According to DFT-r2SCAN, rhombohedral Ca₆FeN₅ (space group R3c) has a max. atomic moment of 1.88 μ_B, a saturation magnetic polarisation Js of 0.17 T, a magnitude of the spin polarization at the Fermi level of 100 % and a min(E_non-FM) − EFM of 18 meV per magnetic atom. According to DFT-r2SCAN, monoclinic SrYbZn₂O₄ (space group P2₁/c) (remark: the magnetic order is undecided) has a max. atomic moment of 0.22 μ_B, a saturation magnetic polarisation Js of 0.02 T and a min(E_non-FM) − EFM of 0.0 meV per magnetic atom. According to r2SCAN+U, monoclinic chromium sesquioxide (Cr₂O₃) (space group C2/m) has a max. atomic moment of 2.44 μ_B, a saturation magnetic polarisation Js of 0.00 T and a min(E_non-FM) − EFM of -67 meV per magnetic atom. Experiment gives Cr2O3 (corundum, R-3c) an ordered moment of 2.8 μB (for Cr, neutron diffraction). At the DFT-r2SCAN level, tetragonal CaFe₂Co₂ (space group I4/mmm) shows a max. atomic moment of 2.82 μ_B, a saturation magnetic polarisation Js of 1.24 T, a magnitude of the spin polarization at the Fermi level of 20 % and a min(E_non-FM) − EFM of 11 meV per magnetic atom. At the r2SCAN+U level, orthorhombic neodymium copper oxide (Nd₂CuO₄) (space group Cmce) (remark: 4f moments left out) shows a max. atomic moment of 0.61 μ_B, a saturation magnetic polarisation Js of 0.00 T and a min(E_non-FM) − EFM of -181 meV per magnetic atom. Experiment gives Nd2CuO4 (I4/mmm) an ordered moment of 1.3 μB (for Nd, 0.4 K, neutron diffraction). According to DFT-r2SCAN, LiCoB4 (space group Pbam) (remark: the magnetic order is undecided) has a max. atomic moment of 0.15 μ_B, a saturation magnetic polarisation Js of 0.00 T, a magnitude of the spin polarization at the Fermi level of 0.00 % and a min(E_non-FM) − EFM of 0.0 meV per magnetic atom. At the DFT-r2SCAN level, hexagonal Ti₂MoSi₂N₆ (space group P6₃/mmc) (remark: the magnetic order is undecided) shows a max. atomic moment of 0.26 μ_B, a saturation magnetic polarisation Js of 0.13 T, a magnitude of the spin polarization at the Fermi level of 15 % and a min(E_non-FM) − EFM of 0.0 meV per magnetic atom. At the DFT-r2SCAN level, tetragonal V₅Ge₃ (space group I4/mcm) shows a max. atomic moment of 1.05 μ_B, a saturation magnetic polarisation Js of 0.00 T, a magnitude of the spin polarization at the Fermi level of 0.00 % and a min(E_non-FM) − EFM of -20 meV per magnetic atom. At the r2SCAN+U level, SrSmFeO4 (space group Aem2) (remark: 4f moments left out) shows a max. atomic moment of 3.87 μ_B, a saturation magnetic polarisation Js of 0.00 T and a min(E_non-FM) − EFM of -220 meV per magnetic atom. According to r2SCAN+rVV10, orthorhombic Ba₄Al₄Ge₃Si (space group Pmm2) (remark: the magnetic order is undecided) has a max. atomic moment of 0.09 μ_B, a saturation magnetic polarisation Js of 0.02 T and a magnitude of the spin polarization at the Fermi level of 7 %. At the DFT-r2SCAN level, monoclinic RbNb₃Se₃ (space group P2₁/m) (remark: the magnetic order is undecided) shows a max. atomic moment of 0.07 μ_B, a saturation magnetic polarisation Js of 0.02 T, a magnitude of the spin polarization at the Fermi level of 45 % and a min(E_non-FM) − EFM of 2 meV per magnetic atom. According to DFT-r2SCAN, monoclinic SrCaVMoO₆ (space group C2/c) has a max. atomic moment of 1.22 μ_B, a saturation magnetic polarisation Js of 0.00 T and a min(E_non-FM) − EFM of -151 meV per magnetic atom. According to r2SCAN+U, monoclinic Ag₂Zn₂Fe(PO₄)₃ (space group Cc) has a max. atomic moment of 3.98 μ_B, a saturation magnetic polarisation Js of 0.00 T and a min(E_non-FM) − EFM of -10 meV per magnetic atom. At the DFT-r2SCAN level, Pt2AuO6 (space group Pnnm) shows a max. atomic moment of 0.22 μ_B, a saturation magnetic polarisation Js of 0.00 T and a min(E_non-FM) − EFM of -19 meV per magnetic atom. According to DFT-r2SCAN, cubic Gd₃W₂P₃N₁₂ (space group Ia-3d) (remark: the magnetic order is undecided) has a max. atomic moment of 6.87 μ_B, a saturation magnetic polarisation Js of 0.00 T and a min(E_non-FM) − EFM of -1 meV per magnetic atom. According to DFT-r2SCAN, monoclinic CaLa₅ (space group C2/m) has a max. atomic moment of 0.19 μ_B, a saturation magnetic polarisation Js of 0.00 T, a magnitude of the spin polarization at the Fermi level of 0.00 % and a min(E_non-FM) − EFM of -9 meV per magnetic atom. At the r2SCAN+U level, CsCoMn2O6 (space group C2/m) (remark: the magnetic order is undecided) shows a max. atomic moment of 2.66 μ_B, a saturation magnetic polarisation Js of 0.47 T and a min(E_non-FM) − EFM of 0.0 meV per magnetic atom. At the DFT-r2SCAN level, MnFe6Co2 (space group C2/m) shows a max. atomic moment of 3.30 μ_B, a saturation magnetic polarisation Js of 2.54 T, a magnitude of the spin polarization at the Fermi level of 58 % and a min(E_non-FM) − EFM of 54 meV per magnetic atom. According to DFT-r2SCAN, trigonal Ti₆Sn₂O (space group P-3m1) (remark: the magnetic order is undecided) has a max. atomic moment of 0.24 μ_B, a saturation magnetic polarisation Js of 0.00 T, a magnitude of the spin polarization at the Fermi level of 0.00 % and a min(E_non-FM) − EFM of -2 meV per magnetic atom. At the DFT-r2SCAN level, D019 Fe₃Sn (space group P6₃/mmc) shows a max. atomic moment of 2.78 μ_B, a saturation magnetic polarisation Js of 1.64 T, a magnitude of the spin polarization at the Fermi level of 32 % and a min(E_non-FM) − EFM of 49 meV per magnetic atom. As measured, it has an ordered moment of 2.2 μB (for Fe, saturation magnetisation) and a saturation magnetisation of 1.48 T (300 K). According to DFT-r2SCAN, rhombohedral Li₃Ti₄O₈ (space group R-3m) has a max. atomic moment of 0.54 μ_B, a saturation magnetic polarisation Js of 0.00 T, a magnitude of the spin polarization at the Fermi level of 0.00 % and a min(E_non-FM) − EFM of -14 meV per magnetic atom. According to DFT-r2SCAN, Ca2Pr4Zn3 (space group I4/mmm) (remark: 4f moments left out; the magnetic order is undecided) has a max. atomic moment of 0.22 μ_B, a saturation magnetic polarisation Js of 0.00 T, a magnitude of the spin polarization at the Fermi level of 0.00 % and a min(E_non-FM) − EFM of -8 meV per magnetic atom. At the DFT-r2SCAN level, spinel LiTi2O4 (space group Fd-3m) (remark: the magnetic order is undecided) shows a max. atomic moment of 0.20 μ_B, a saturation magnetic polarisation Js of 0.09 T, a magnitude of the spin polarization at the Fermi level of 23 % and a min(E_non-FM) − EFM of 4 meV per magnetic atom. At the DFT-r2SCAN level, LiRuO3 (space group R3c) shows a max. atomic moment of 1.27 μ_B, a saturation magnetic polarisation Js of 0.00 T and a min(E_non-FM) − EFM of -219 meV per magnetic atom. At the r2SCAN+U level, rhombohedral Ni₃SiO₆ (space group R3) shows a max. atomic moment of 1.66 μ_B, a saturation magnetic polarisation Js of 0.52 T and a min(E_non-FM) − EFM of 2 meV per magnetic atom. According to r2SCAN+U, monoclinic NiPtO₃ (space group C2/m) has a max. atomic moment of 1.68 μ_B, a saturation magnetic polarisation Js of 0.00 T and a min(E_non-FM) − EFM of -8 meV per magnetic atom. According to r2SCAN+U, orthorhombic CaCuO₂ (space group Cmcm) has a max. atomic moment of 0.59 μ_B, a saturation magnetic polarisation Js of 0.00 T and a min(E_non-FM) − EFM of -153 meV per magnetic atom. Experimentally, CaCuO2 (P4/mmm) has an ordered moment of 0.51 μB (for Cu). At the DFT-r2SCAN level, triclinic Ni₃CoO₇ (space group P-1) shows a max. atomic moment of 0.78 μ_B, a saturation magnetic polarisation Js of 0.12 T and a magnitude of the spin polarization at the Fermi level of 100 %. According to r2SCAN+U, triclinic Fe₅Ti₂WO₁₂ (space group P1) (remark: the magnetic order is undecided) has a max. atomic moment of 3.43 μ_B, a saturation magnetic polarisation Js of 0.00 T and a min(E_non-FM) − EFM of -16 meV per magnetic atom. According to DFT-r2SCAN, tetragonal FeAl₂Si (space group P4₂/mnm) has a max. atomic moment of 0.92 μ_B, a saturation magnetic polarisation Js of 0.18 T, a magnitude of the spin polarization at the Fermi level of 38 % and a min(E_non-FM) − EFM of 26 meV per magnetic atom. At the r2SCAN+rVV10 level, rhombohedral NbSi₂AsP₃ (space group R3m) (remark: the magnetic order is undecided) shows a max. atomic moment of 0.36 μ_B, a saturation magnetic polarisation Js of 0.06 T, a magnitude of the spin polarization at the Fermi level of 43 % and a min(E_non-FM) − EFM of 2 meV per magnetic atom. At the DFT-r2SCAN level, Ni20Cd9 (space group P321) (remark: the magnetic order is undecided) shows a max. atomic moment of 0.83 μ_B, a saturation magnetic polarisation Js of 0.41 T, a magnitude of the spin polarization at the Fermi level of 64 % and a min(E_non-FM) − EFM of 0.0 meV per magnetic atom.